TlBF4 (Pnma): calculated and measured properties

Bulk modulus: calculated: r2SCAN+rVV10 26 GPa; r2SCAN 22 GPa | expt.: 16.8 GPa
Volume: calculated: r2SCAN+rVV10 14.74 Å³/atom; r2SCAN 15.38 Å³/atom | expt.: 16.17 Å³/atom (diffraction); 16.96 Å³/atom (diffraction)